DFT results

crystal, space group, system, functional, atomic volume [Å^3/atom], measured
potassium rhodium fluoride (KRhF7), R3, -, r²SCAN, 15.1, -
zircon-type NbBO4, -, -, HSE06, 8.8, volume = 8.81 Å³/atom (diffraction)
BaSr3SiI4, C2/m, -, r²SCAN, 43.9, -
GdHfSn, Pnma, -, r²SCAN, 26.2, -
Tl2GeSe3, P-1, -, HSEsol, 28.9, -
calcium aluminum fluoride (CaAlF5), Pnma, -, r²SCAN, 13.1, CaAlF5 (C2/c): volume = 13.09 Å³/atom (diffraction)
Sr2La2O5, Cmcm, -, r²SCAN, 17.2, -
Cd2Hg5Se2I10, Amm2, -, PBE, 74.9, -
NaCsSiAs2, Cmme, -, PBE, 31.4, -
V2TlSe2F, P4/mmm, -, r²SCAN, 21.1, -
intermetallic YSc2Ni, Pnma, -, PBE, 22.6, -
thortveitite-type Sc2Si2O7, -, -, HSE06, 11.5, volume = 11.47 Å³/atom (diffraction)
erbium copper silicide (ErCuSi), P6_3/mmc, -, PBE, 18.2, volume = 17.96 Å³/atom (diffraction)
KAlS2, P212121, -, HSEsol, 24.4, -
FeTaO4, P2/c, -, r2SCAN+rVV10, 10.9, -
potassium vanadium tin arsenide (K3VSnAs4), P2_1, -, r²SCAN, 31.8, -
sodium lithium vanadium oxide (Na2LiVO4), Pc, -, r²SCAN, 13.0, -
intermetallic FePd, Fd-3m, -, r²SCAN, 13.8, -
beryllium fluoride (BeF2), I-4, no spin, r2SCAN+rVV10, 18.2, BeF2 (P6222): volume = 12.43 Å³/atom (diffraction)
lithium nickel titanium oxide (Li2NiTiO4), Imma, -, r²SCAN, 8.8, -
FeCoSeS3, Pm, -, r²SCAN, 14.7, -
lanthanum gallium iodide (La2Ga2I), P6_3/mmc, -, PBE, 28.6, -
Ba7O4I6, C2/m, -, r2SCAN+rVV10, 35.7, -
YScFe4, F-43m, -, r²SCAN, 15.6, -
KAlSe2, I4/mcm, -, PBE, 27.2, -
calcium lutetium hafnium oxide (CaLu2HfO6), R3, -, HSE06, 13.5, -
LiBeMoO3, P63mc, -, r2SCAN+U, 8.6, -
magnesium zirconium fluoride (MgZrF6), P312, -, r2SCAN0, 13.1, -
barium tin fluoride (BaSnF6), P6_3/mmc, -, PBE, 24.1, -
lithium copper nitride (Li2CuN), Pnma, -, r2SCAN+rVV10, 10.5, -
PbHSBr, C2/m, -, r2SCAN+rVV10, 23.4, -
V2Cs3O5F4, P-1, -, r²SCAN, 20.8, -